Task: estimate the r2SCAN result for AuAg3Pd4V4 (C2, monoclinic) (remark: doubtful).
Answer: density of electronic states g(E) within roughly 0.4 eV on either side of the Fermi level 0.764 states/eV per atom, DOS spin polarization near EF 28.42 % and maximum local spin moment 1.989 μ_B

Q: What does PBEsol give for a neutral missing C atom (site 5 of 7) in TiNb3Hf3C7 (Cm, monoclinic) (42-atom simulation cell, with respect to the elemental phases)?
A: The formation energy E_f is 0.3 eV.

Task: estimate the HSE06 result for the GaMn4Hf5 (1 1 0) surface (P4/mmm, tetragonal) (d_slab = 6.7 Å).
Answer: magnetic moment per atom 1.0 Bohr magnetons per atom

Task: estimate the HSE06 result for Ti-site Hf (5-fold site) in Ti2Ge (P4/nmm, tetragonal) (1/16 substitution).
Answer: substitutional energy -0.2 eV

Task: estimate the rVV10 result for a neutral Pb-on-Se antisite in MgPbSSe (P-6m2) (32-atom cell).
Answer: theoretical energy separation between the highest filled and lowest empty states 0.000 eV

Q: What does r2SCAN give for Si substituting for Ga (12-fold site) in UIrGa5 (P4/mmm) (1 in 20)?
A: The substitutional energy is 0.1 eV.

Q: What does PBEsol give for ordered Mg0.5Cd0.5O (Pmmn, orthorhombic)?
A: The Debye characteristic temperature from elastic data is 500.2 K.

Task: estimate the PET-OMat-S (machine-learned potential) result for Y substituting for La in MgLa2Zn (P4/mmm) (1 in 16).
Answer: substitutional energy 0.1 eV

Q: What does HSE06 give for Sr-site K in Pd7ScSr2P3 (I-4m2, tetragonal) (1/4 substitution)?
A: The density of electronic states g(E) within roughly 0.4 eV on either side of the Fermi level is 0.340 states/eV per atom.

Task: estimate the HISS result for the (010) surface of BiGaO3 (Pmc21) (5.9 Å film) (remark: doubtful: it includes the strain energy of another functional's geometry).
Answer: γ_surf 1.1 J/m²

Task: estimate the MACE-MPA-0 (machine-learned potential) result for AgCuAs2O4 (P1, triclinic).
Answer: aggregate shear-wave velocity VS 1.721 km s⁻¹ and Debye characteristic temperature from elastic data 222.6 K

Task: estimate the r²SCAN+D3(BJ) result for bixbyite yttrium(III) oxide.
Answer: heat of formation -3.9 eV/atom
Experiment gives Y2O3 (Ia-3) a formation enthalpy of -1905 kJ/mol (cubic, thermochemical tables).

Task: estimate the PBEsol result for BaSrZrTiO6 (F-43m) (remark: doubtful).
Answer: directional harmonic mean hole mass ⟨1/mh*⟩⁻¹ 1.189 mₑ

Task: estimate the BEEF-vdW result for Zr-site Hf (8-fold site) in Pb3Zr5 (P6_3/mcm, hexagonal) (10% Hf doping).
Answer: density of electronic states g(E) within roughly 0.4 eV on either side of the Fermi level 0.737 states/eV per atom

Task: estimate the HSE06 result for Si-site Ga in YKSiS4 (P2_1, monoclinic) (1/4 substitution).
Answer: theoretical maximum gap around the Fermi energy 3.405 eV and theoretical energy separation between the highest filled and lowest empty states 0.000 eV

Q: What does HSE06 give for Sb-site Bi in Y3SbO7 (Cmcm, orthorhombic) (1/4 substitution)?
A: The theoretical maximum gap around the Fermi energy is 3.639 eV and the theoretical energy separation between the highest filled and lowest empty states is 3.639 eV.

Q: What does r2SCAN give for the CoTi5 (10-10) surface (P6_3/mmc, hexagonal) (d_slab = 4.7 Å)?
A: The density of electronic states g(E) within roughly 0.2 eV on either side of the Fermi level is 1.224 states/eV per atom.

Q: What does r2SCAN give for the neutral B interstitial in Zr4PN2 (Cmcm, orthorhombic) (28-atom simulation cell, with respect to the elemental phases)?
A: The formation energy E_f is 1.0 eV.

Q: What does HSE06 give for Ni7As2Te (I4/mmm, tetragonal)?
A: The density of electronic states g(E) within roughly 0.2 eV on either side of the Fermi level is 0.416 states/eV per atom.

Q: What does r²SCAN+rVV10 give for MoZrTi2SeS7 (Cm, monoclinic)?
A: The mass density is 3.982 g/cm^3, the mean nearest-neighbour distance is 2.448 Å, the cell parameter a is 11.69 Å, the lattice parameter b is 6.949 Å, the unit cell dimension c is 6.018 Å and the angle β between the conventional lattice vectors a and c is 90.28 degrees.

Task: estimate the HSE06 result for the Zn4IrY5 (1 1 0) surface (P4/mmm, tetragonal) (d_slab = 9.9 Å).
Answer: electron work function 3.5 eV

Q: What does WC give for the (11-20) surface of Ga2Al2BAs5 (R3m) (3.9 Å film) (remark: doubtful: it includes the strain energy of another functional's geometry)?
A: The γ_surf is 0.6 J/m².

Task: estimate the r2SCAN result for the lanthanum(III) sulfide (0 1 0) surface (C2/m, monoclinic) (d_slab = 12.6 Å).
Answer: electron affinity 2.5 eV

Task: estimate the r²SCAN+SOC result for Te-site Se (site 1 of 3) in a sheet of Ta2Te3 (1/18 substitution) (remark: doubtful: it includes the strain energy of another functional's geometry).
Answer: substitutional energy -0.7 eV

Q: What does PBEsol give for a 2D sheet of PtHf2Se4Te2 (remark: doubtful)?
A: The ionisation energy is 4.6 eV.

Q: What does r²SCAN+rVV10 give for Ca2SiO4 (C2/c) (remark: doubtful: it includes the strain energy of another functional's geometry)?
A: The heat of formation is -3.3 eV/atom.
Measurements on Ca2SiO4 (P21/c) find a formation enthalpy of -2308 kJ/mol, or -3.417 eV/atom (powder, 298 K, high-temperature oxide melt solution calorimetry).

Q: What does r2SCAN give for the NaCl-type neptunium monotelluride (1 1 0) surface (d_slab = 4.3 Å)?
A: The theoretical band gap is 0.0 eV.

Q: What does r2SCAN give for Sn-site Al in Hf4SnC2Bi (P-6m2, hexagonal) (1/4 substitution)?
A: The cell parameter a is 3.371 Å, the unit cell dimension c is 14.31 Å, the average distance from the dopant site to its 12 nearest neighbors is 3.204 Å and the volumetric strain based on volume per atom is -0.672 %.

Task: estimate the DD-RSH-CAM result for a neutral missing O atom in PbFCl-type zirconium oxide sulfide (24 atoms per supercell).
Answer: theoretical maximum gap around the Fermi energy 1.752 eV and theoretical energy separation between the highest filled and lowest empty states 1.752 eV

Task: estimate the MACE-MPA-0+D3(BJ) (machine-learned potential) result for In2SrBa2As3P (Cm, monoclinic).
Answer: volume per atom 29 Å^3/atom

Q: What does HSE06 give for a (110) slab of ordered Hg0.5Zn0.5S (roughly 8 angstroms thick, using the ordered phase's crystallographic axes, outermost sulfur atoms replaced by tellurium)?
A: The theoretical lowest direct bandgap is 2.348 eV.

Task: estimate the MACE-MPA-0 (machine-learned potential) result for MnFe2CoPt2 (P4mm).
Answer: lowest zone-center optical phonon frequency (negative if imaginary) 64.77 cm⁻¹